Calculated properties

HSE06 run on cubic TaNbWMo in F4̄3m (remark: without LO-TO splitting) finished: highest phonon wavenumber at q = 0 (without LO–TO splitting) = 245 cm⁻¹
MACE-MPA-0 (machine-learned potential) run on alpha-Sr2VO4 in I4/mmm finished: volume per atom = 14 Å3/atom; vs experiment: volume 13.22 Å³/atom (diffraction)
PBEsol run on monoclinic Pb₂Zr₃O₈ in C2/m finished: E_f = -2.7 eV/atom
PET-OMAD-S (machine-learned potential) run on orthorhombic CdAg₃ in Pnma finished: total energy with respect to the Pm3̄m structure = 11.26 meV atom⁻¹